We ran r2SCAN with the gap of HSE06, with independent particles on orthorhombic Sc3Hf4Ir4Pt3Sb7 [#44] and found that its film extinction coefficient at 365 nm is 2.43 and its thin-film refractive index (n) at λ = 365 nm is 4.12.

We ran r2SCAN on monoclinic TiTaB2 [#11] and found that its volume is 10.9 Å³/atom.

When the (010) surface of BiO(IO3) [Pca21] is calculated with r2SCAN+rVV10, the ionisation energy is 6.13 eV.

When an Ag self-interstitial (Ag_i) in monoclinic AgAuAs2Te2 [#9] is calculated with r2SCAN+rVV10, the volume change on inserting one Ag atom is 11.8 Å^3 and the change in the cell's net magnetic moment due to a single silver interstitial is 0.00 μB.

When orthorhombic CdAl2SnN4 [#31] is calculated with HSE06, the theoretical energy gap is 2.50 eV.

When MgNbO3 [R-3] is calculated with r2SCAN, the ΔEf is -2.81 eV/atom.

When LiGaS2 (Pna21) is measured, the band gap is 3.93 eV (300 K, optical absorption) and the density is 2.94 g/cm³ (calculated X-ray density). We ran HSE06 on beta-NaFeO2-type lithium gallium sulfide and found that its theoretical smallest direct band-gap energy Eg,dir is 4.23 eV, its theoretical density is 2.90 g/cm³ and its energy relative to competing phases is -107 meV atom⁻¹.

When the (210) surface of Ba2HfNbO6 [Fm-3m] is calculated with PBEsol, the surface energy is 1.38 J/m².